1. CuSi2P3 (space group Imm2): DFT-HSE06 calculated bandgap energy 0.27 eV
2. ZrVP (space group Pnma): DFT-PBE calculated bandgap energy 0.00 eV
3. Fe2CoIr (space group P4/mmm): DFT-r2SCAN calculated bandgap energy 0.00 eV
4. La2MgSnO6 (space group R-3): r2SCANh calculated bandgap energy 5.99 eV
5. KBe2ReN4 (space group P3): DFT-HSE06 calculated bandgap energy 3.24 eV
6. CdNiTe (space group F-43m): DFT-HSE06 calculated bandgap energy 0.00 eV
7. BaEuGd2O5 (space group Cmcm): DFT-PBE calculated bandgap energy 0.00 eV
8. Mg4Fe2TiO8 (space group I4/mmm): DFT-HSE06 calculated bandgap energy 2.45 eV
9. Li3CuO2 (space group Ibam): DFT-HSE06 calculated bandgap energy 3.14 eV
10. RbPrO2 (space group Cmcm): DFT-HSE06 (remark: 4f levels left out) calculated bandgap energy 4.08 eV
11. CsRbI2 (space group P4/mmm): DFT-HSE06 calculated bandgap energy 4.60 eV
12. wurtzite InP: DD-r2SCANH with spin-orbit coupling calculated bandgap energy 1.55 eV; vs expt.: InP (P63mc): band gap = 1.42 eV (nanostructure, 300 K, photoluminescence)
13. KMnFeF6 (space group Pmmm): r2SCAN+rVV10 calculated bandgap energy 0.30 eV
14. LiLuWO5 (space group P21/c): DFT-HSE06 calculated bandgap energy 5.42 eV
15. NaGaBr2Cl2 (space group Cmcm): DFT-HSE06 calculated bandgap energy 5.06 eV
16. BaNi3O4 (space group C2/c): r2SCAN+U calculated bandgap energy 1.41 eV